Relaxed structures from a DFT study of SiGe (F-43m) with V on 6.25% of the Si sites (1.5×10²¹ cm⁻³); ordered alloy, periodic array of neutral dopants, at the undoped r2SCAN lattice

They can include metastable forms, forms that only their symmetry keeps from distorting, and reference structures, such as a clean host or a free molecule. Many lattices were held, and may come from another functional.

A doped cell (Ge16VSi15, net moment 2.5 μB), relaxed in r2SCAN on the undoped crystal's lattice:
{"group": "I-43m", "cell": {"a": 11.094}, "sites": [["Ge", "8c", 0.1286, 0.1286, 0.8714], ["Ge", "24g", 0.1241, 0.1241, 0.3747], ["Si", "6b", 0, 0, 0.5], ["Si", "24g", 0.0009, 0.2511, 0.7489], ["V", "2a", 0, 0, 0]]}
